Rb2GeClI5 (space group I4mm), under 2 GPa pressure; PET-MAD-S 1.6 (machine-learned potential); volume 35.0 A^3/atom
Cd5S3Se2 (space group R3m); PET-OMAD-S+D3(BJ) (machine-learned potential); volume 25.3 A^3/atom
Al4Te2SeS (space group P3m1), under 2 GPa pressure; r2SCAN+D4; volume 25.7 A^3/atom
ScZnTlC2 (space group P-4m2), under 10 GPa pressure; RPBE; volume 15.6 A^3/atom
NaCl-type tin(II) sulfide; r2SCAN; volume 24.5 A^3/atom; vs lab value: volume = 24.39 Å³/atom (diffraction)
Hf4TiS2Se8 (space group P3m1); PBE+D3(BJ); volume 23.0 A^3/atom
Hg2SbBr (space group P3m1); PBEsol+D3(BJ); volume 28.9 A^3/atom
Cr2Nb2C3Si (space group P3m1); PET-OMat-S (machine-learned potential); volume 11.3 A^3/atom